Simulation summary

Experimentally, unstrained HfSiO4 (I41/amd) has a volume of 10.73 Å³/atom (diffraction).
Q: What does MACE-MPA-0 (machine-learned potential) give for zircon-type hafnium orthosilicate (-1% axial strain in the [001] direction)?
A: The mean atomic volume is 11 Å3/atom.

Task: estimate the r2SCAN result for FeIrCuZn intermetallic (F-43m).
Answer: mean atomic volume 13 Å3/atom

Q: What does r2SCAN give for ZrSnSe2S2 (P-4) (under 1.5 GPa pressure)?
A: The mean atomic volume is 28 Å3/atom.

Q: What does HSE06 give for LaBiO4 (C2/c) (-0.5% uniaxial strain along [010])?
A: The mean atomic volume is 15 Å3/atom.

Task: estimate the GFN1-xTB (tight binding) result for SnPb2Si13 (P-42m).
Answer: mean atomic volume 25 Å3/atom

Task: estimate the HSE03 result for the strontium molybdenum sulfide SrMoS3 (Pm-3m) (under 6 GPa pressure).
Answer: mean atomic volume 20 Å3/atom

Q: What does r²SCAN+SOC give for TaAl2 intermetallic (P6422)?
A: The mean atomic volume is 17 Å3/atom.

Q: What does PBEsol give for V5ReRu4 intermetallic (P4/mmm)?
A: The mean atomic volume is 13 Å3/atom.